Simulation summary

Compound, Symmetry, Case, experiment, Method, Remark, Result
(112̄0)-oriented Al₂PAs surface, R3m, 9.9 Å thick film, -, PET-OMat-S (machine-learned potential), -, surface energy per unit area 0.78 J/m^2
ZnMg₃Hg₂Cd₂Se₈, Cm, -, -, DFT (PBEsol), doubtful: it includes the strain energy of another functional's geometry, ΔE_f -0.71 eV per atom
Cd₂SSe, R3̄m, "Cl_{S}, substituted fraction x = 1/7", -, PBE+D3, -, energy of substitution -0.92 eV
Ge3N4, I-43d, "O substituting for N, 1 in 16", -, PBE+D3(BJ), doubtful: it includes the strain energy of another functional's geometry, energy of substitution -0.51 eV
1T-PtSe2, P-3m1, "sheet, 1 layer", "PtSe2 (1T, P-3m1): optical gap = 0.83 eV (few layers, 2 layers, 4.5 K, spectroscopic ellipsometry)", LDA (VWN), -, calculated bandgap 1.28 eV
(001)-oriented FeSi-type cobalt monosilicide surface, -, 6.6 Å thick film, -, MACE-MPA-0 (machine-learned potential), -, surface energy per unit area 1.98 J/m^2
(110)-oriented NiCo₂Mn surface, Pmm2, 8.2 Å thick film, -, DFT (LDA), -, calculated bandgap 0.00 eV
(100)-oriented Th2S3-type titanium(III) oxide surface, -, 11.8 Å thick film, -, MACE-MPA-0+D3(BJ) (machine-learned potential), -, surface energy per unit area 1.45 J/m^2
Al₄NiCoRu₂, R3̄m, -, -, SCAN, -, N(E) within ~0.4 eV of E_F 0.210 states/eV per atom
(101̄0)-oriented Co₂FeSi₆ surface, P3̄m1, 9.8 Å thick film, -, DFT (PBEsol), doubtful, work function Φ 4.84 eV
BaFe2S4, I4/m, "(100) surface, 3.6 Å film", -, DFT (LDA), doubtful, N(E) within ~0.2 eV of E_F 1.342 states/eV per atom
TiTaCN, R3m, "B substituting for C, 1 in 7", -, DFT (PBEsol), -, N(E) within ~0.4 eV of E_F 0.320 states/eV per atom